* orthorhombic nickel monogermanide, +0.8% [100] uniaxial strain: PBEsol volume 13.2 Å³ per atom [observed: unstrained NiGe (Pnma): volume = 13.40 Å³/atom (diffraction)]
* NaAuF4 (sodium tetrafluoroaurate(III)) (space group I4/mcm): SevenNet-l3i5 (machine-learned potential) volume 14.8 Å³ per atom [observed: volume = 13.90 Å³/atom (diffraction)]